Simulation summary

1. chalcopyrite BeSnAs2: HSE06+D3 calculated direct band gap 1.42 eV, calculated band gap in the presence of spin-orbit coupling 1.14 eV, ρ 5.45 g/cm3, energy relative to competing phases -72 meV/atom
2. Al4 Se3 (space group Pnnm, #58): HSE06 calculated direct band gap 0.66 eV, calculated band gap in the presence of spin-orbit coupling 0.65 eV
3. Li8 Nb1 O6 (space group P-1, #2): HSE06 calculated direct band gap 2.03 eV
4. alpha-ZnP2 (space group P43212): HSE06 calculated direct band gap 2.26 eV [experiment: smallest direct gap 2.46 eV (at an unstated temperature)]
5. SrB2O4 (space group Pbcn): HSE06 calculated direct band gap 6.94 eV
6. B3 Li1 N6 Sr4 (space group Im-3m, #229): HSE06 calculated direct band gap 4.17 eV, calculated band gap in the presence of spin-orbit coupling 3.21 eV
7. As1 Cd1 Sb1 Sn1 (space group Cc, #9): HSE06 calculated direct band gap 0.17 eV
8. Au1 Ba1 O2 (space group C2/m, #12): HSE06 calculated direct band gap 2.98 eV, calculated band gap in the presence of spin-orbit coupling 2.75 eV
9. Hg1 Mn1 O6 Te1 (space group P312, #149): HSE06 calculated direct band gap 3.15 eV, ρ 7.19 g/cm3, energy relative to competing phases -28 meV/atom
10. Ba2 Hf3 O8 (space group C2/m, #12): HSE06 calculated direct band gap 5.77 eV, calculated band gap in the presence of spin-orbit coupling 5.70 eV
11. hexagonal RbMgF3 (space group P63/mmc): HSE06 calculated direct band gap 9.30 eV
12. Ca2 Mg1 Mo1 O6 (space group P2_1/c, #14): HSE06 calculated direct band gap 4.03 eV, calculated band gap in the presence of spin-orbit coupling 3.93 eV
13. Be1 Cd3 Te4 (space group I-42m, #121): HSE06 calculated direct band gap 1.99 eV, calculated band gap in the presence of spin-orbit coupling 1.69 eV, ρ 5.64 g/cm3, energy relative to competing phases 23 meV/atom
14. Bi4 Nb2 O11 (space group P-1, #2): HSE06 calculated direct band gap 3.52 eV
15. H14SiC4N2F6 (space group P-1, #2): HSE06 calculated direct band gap 9.22 eV
16. Mg2 O3 Zn1 (space group P-3m1, #164): r2SCANh calculated direct band gap 4.99 eV, ρ 4.79 g/cm3, energy relative to competing phases 33 meV/atom
17. Pb1 S3 (space group P2_1/m, #11): HSE06 calculated direct band gap 0.53 eV, calculated band gap in the presence of spin-orbit coupling 0.43 eV
18. magnesium monoxide: r2SCAN0 calculated direct band gap 8.11 eV, ρ 3.68 g/cm3, energy relative to competing phases -1614 meV/atom [experiment: band gap 8.0 eV (rock-salt, approximate value), density 3.58 g/cm³ (periclase, 298 K)]
19. FeAs2 (space group Pnnm): HSE06 calculated direct band gap 1.74 eV, calculated band gap in the presence of spin-orbit coupling 1.31 eV [experiment: band gap 0.22 eV]
20. pyrochlore yttrium digermanate (space group Fd-3m, #227): PBE0 calculated direct band gap 6.13 eV, calculated band gap in the presence of spin-orbit coupling 6.02 eV, ρ 5.97 g/cm3, energy relative to competing phases 11 meV/atom
21. RuP3 (space group P-1): HSE06 calculated direct band gap 2.14 eV, calculated band gap in the presence of spin-orbit coupling 1.96 eV, ρ 5.36 g/cm3, energy relative to competing phases -13 meV/atom
22. sulvanite-type copper vanadium selenide: HSE06 calculated direct band gap 2.01 eV, calculated band gap in the presence of spin-orbit coupling 1.69 eV
23. bismuth magnesium titanate (space group R3, #146): HSE06 calculated direct band gap 3.98 eV, calculated band gap in the presence of spin-orbit coupling 3.55 eV
24. Ba1 La2 S5 Zn1 (space group I4/mcm, #140): r2SCAN+rVV10 calculated direct band gap 1.80 eV
25. CaAg2Te2 (space group P-3m1): HSEsol calculated direct band gap 1.78 eV, ρ 6.38 g/cm3, energy relative to competing phases -6 meV/atom
26. ordered Mg0.5Cd0.25Zn0.25Se (space group I-42m, #121): HSE06 calculated direct band gap 2.72 eV, calculated band gap in the presence of spin-orbit coupling 2.58 eV
27. As1 Cd1 P1 (space group I2_12_12_1, #24): HSE06 calculated direct band gap 1.76 eV, calculated band gap in the presence of spin-orbit coupling 1.15 eV
28. double perovskite Ca2ScTaO6: r2SCAN calculated direct band gap 4.34 eV
29. monoclinic silver antimony disulfide (space group C2/c, #15): HSE06 calculated direct band gap 2.14 eV, calculated band gap in the presence of spin-orbit coupling 1.96 eV [experiment: band gap 1.7 eV (miargyrite)]
30. Li3TaO4 (space group P2/c): HSE06 calculated direct band gap 6.39 eV, ρ 5.92 g/cm3, energy relative to competing phases -20 meV/atom [experiment: Li3TaO4 (alloy, Fm-3m): smallest direct gap 4.95 eV (diffuse reflectance)]
31. Cl4 Lu1 Na1 (space group Pbcn, #60): r2SCAN calculated direct band gap 5.63 eV
32. O4 Pb1 Tl2 (space group Fd-3m, #227): HSE06 calculated direct band gap 2.39 eV, calculated band gap in the presence of spin-orbit coupling 2.17 eV, ρ 9.79 g/cm3, energy relative to competing phases 34 meV/atom